First-principles data

Task: estimate the r²SCAN+U result for monoclinic Cs3 Ni1 O5 Si1 (space group Cc, no. 9).
Answer: mean atomic volume 22 A^3/atom

Task: estimate the r²SCAN+U result for tetragonal Cr1 Cs3 F5 (space group P4/mmm, no. 123).
Answer: largest atomic magnetic moment 2.86 μ_B, magnetization 0.00 T and min(E$_{non}$-FM) − E$_{FM}$ -8 meV per magnetic atom

Q: What does r2SCAN give for orthorhombic B3 Lu1 Os2 (space group Cmcm, no. 63)?
A: The theoretical band gap is 0.0 eV.

Q: What does an optimally tuned hybrid (PBE-based, with a spin-orbit correction) give for monoclinic K4 O3 Rb2 (space group C2/m, no. 12)?
A: The theoretical lowest direct band gap minus fundamental band gap from the optimally tuned hybrid is 0.15 eV.

Q: What does r²SCAN+rVV10 give for kesterite Cu2ZnGeS4 (space group I-4)?
A: The crystal density is 4.46 g/cm^3, the formation energy with respect to competing phases is -7 meV per atom and the energy of cohesion is 3.86 eV per atom.
Experiment gives Cu2ZnGeS4 (orthorhombic wurtz-stannite, Pmn21) a density of 4.35 g/cm³ (calculated from X-ray cell).

Q: What does r²SCAN+rVV10 give for cubic Cl6 Fe1 Na1 Tl2 (space group Fm-3m, no. 225)?
A: The theoretical band gap is 1.6 eV.

Task: estimate the r2SCAN result for monoclinic Ir1 P1 Sb1 (space group Pc, no. 7).
Answer: total magnetic moment per atom 0.0 Bohr magnetons per atom

Task: estimate the r2SCAN result for rhombohedral Hf1 N1 (space group R-3m, no. 166).
Answer: ΔE$_{f}$ -1.9 eV per atom
Experimentally, Hf1 N1 (cubic, Fm-3m) has a formation enthalpy of -88.24 kcal/mol.

Q: What does r2SCAN give for rhombohedral Cu3 Na1 Te2 (space group R-3m, no. 166)?
A: The ΔE$_{f}$ is -0.3 eV per atom.

Q: What does PBE give for tetragonal Cr2 Cs1 N1 S2 (space group P4/mmm, no. 123)?
A: The largest atomic magnetic moment is 1.93 μ_B, the magnetization is 0.00 T, the magnitude of the spin polarization at the Fermi level is 0.0 % and the min(E$_{non}$-FM) − E$_{FM}$ is -76 meV per magnetic atom.

Task: estimate the r²SCAN+rVV10 result for monoclinic Hg3 Pb7 S10 (space group C2/m, no. 12) (species: O2).
Answer: energy liberated on incorporation of O$_{2}$ 4.26 eV per molecule and first-step O$_{2}$ uptake by mass 18.9 %

Task: estimate the HSEsol result for tetragonal Br5 Cs2 Pd1 (space group P4/mmm, no. 123).
Answer: ΔE$_{f}$ -1.2 eV per atom

Q: What does r²SCAN+rVV10 give for KBi2CuS4 (space group Cmc21)?
A: The mean atomic volume is 24 A^3/atom.
When it is measured, the volume is 24.71 Å³/atom (diffraction).

Task: estimate the r²SCAN+rVV10 result for Na5InS4 (space group P21/m).
Answer: mean atomic volume 23 A^3/atom

Q: What does HSE06 give for rhombohedral Rb2 Sb3 Tl1 (space group R3m, no. 160)?
A: The theoretical band gap is 0.9 eV.

Task: estimate the PBE result for tetragonal Be2 Co1 (space group I4/mmm, no. 139).
Answer: total magnetic moment per atom 0.0 Bohr magnetons per atom

Task: estimate the HSE06 result for YCu3S3 (space group R-3).
Answer: total magnetic moment per atom 0.0 Bohr magnetons per atom

Task: estimate the HSE06 result for orthorhombic Al3 N4 Sc1 (space group Pmn2$_{1}$, no. 31).
Answer: theoretical band gap 5.0 eV

Q: What does r2SCAN give for orthorhombic Bi2 O6 Te1 (space group Cmce, no. 64)?
A: The crystal density is 8.81 g/cm^3 and the energy of cohesion is 3.91 eV per atom.

Task: estimate the HSE06 result for tetragonal Li3 Nb1 S4 (space group I-42m, no. 121).
Answer: total magnetic moment per atom 0.0 Bohr magnetons per atom

Q: What does r²SCAN+U give for monoclinic Co2 Cs3 O5 (space group C2/m, no. 12)?
A: The ΔE$_{f}$ is -1.4 eV per atom.

Task: estimate the PBE result for orthorhombic B2 Mo1 Ti1 (space group Amm2, no. 38).
Answer: total magnetic moment per atom 0.0 Bohr magnetons per atom

Task: estimate the r²SCAN+rVV10 result for CoSbSe2S (space group Pnma).
Answer: mean atomic volume 21 A^3/atom

Task: estimate the r²SCAN+U fit to orders result for rhombohedral Co1 Cr3 O6 (space group R-3, no. 148) (transition: Néel).
Answer: Weiss constant from a fit to ordered spin states -160 K, width of the magnon spectrum from mapping the energies of magnetic orders onto a spin model 55 meV and spin-wave velocity (total-energy mapping) 12.4 km/s